{"compound": "tetragonal Ta₄N₅", "space_group": "I4/m, tetragonal", "system": "(310) facet", "method": "r2SCAN meta-GGA", "workfunction [eV]": 3.14}
{"compound": "Li17Zr9N17", "space_group": "R3m", "method": "r2SCAN meta-GGA", "crystallographic density Dx [g/cc]": 4.53, "signed distance to the hull of all other phases (positive above) [meV/atom]": 40, "cohesive energy [eV per atom]": 4.98, "DOS(EF) [per eV per atom]": 0.05}
{"compound": "cubic Zn₂Mn₃O₈", "space_group": "P4₃32, cubic", "method": "r2SCAN+U", "calculated lowest direct bandgap [eV]": 1.84}
{"compound": "HgSb2O6", "space_group": "P-31m", "method": "an optimally tuned hybrid (PBE-based)", "tuned short-range exact-exchange mixing parameter [%]": 24.1, "position variance ⟨r²⟩ − ⟨r⟩² of the tuning Wannier function [Å²]": 0.88}
{"compound": "rhombohedral Ca₃Nb₄O₁₄", "space_group": "R3̄m, rhombohedral", "method": "HSE06 hybrid DFT", "calculated lowest direct bandgap [eV]": 2.31}
{"compound": "monoclinic Y₄AlTe₃", "space_group": "P2/c, monoclinic", "method": "DFT (PBEsol)", "B0 [GPa]": 61}
{"compound": "tetragonal SrCa₃LuYHf₈Cu₃Te₆", "space_group": "I4/mmm, tetragonal", "method": "DFT (PBEsol)", "B0 [GPa]": 66}
{"compound": "orthorhombic In₂WO₄", "space_group": "P2₁2₁2₁, orthorhombic", "system": "(112) facet", "method": "r2SCAN+rVV10", "remark": "perhaps lowered by a distortion", "surface energy γ [J/m²]": 0.45}
{"compound": "tetragonal HgAl₂S₄", "space_group": "I4̄2m, tetragonal", "system": "(110) facet, slab: large", "method": "the study of adsorption in HSE06 (starting from r2SCAN+rVV10's structures)", "adsorption energy E_ads of CO calculated with the HSE06 hybrid functional [eV]": -0.07}
{"compound": "orthorhombic thallium monosulfide", "space_group": "Immm, orthorhombic", "expt.": "TlS (I4/mcm): volume = 25.76 Å³/atom (diffraction)", "method": "r2SCAN+rVV10", "atomic volume [Å³ per atom]": 30.3}
{"compound": "trigonal Rb₃As₂Br₉", "space_group": "P3̄m1, trigonal", "system": "Br-site Se", "method": "r2SCAN+rVV10", "RT width of the acceptor PL band [eV]": 0.50, "total Huang-Rhys (HR) factor of the defect centre": 46.3}
{"compound": "monoclinic BaPd₇ClF₁₅", "space_group": "Pm, monoclinic", "system": "(110) facet", "method": "r2SCAN meta-GGA", "surface energy γ [J/m²]": 0.48}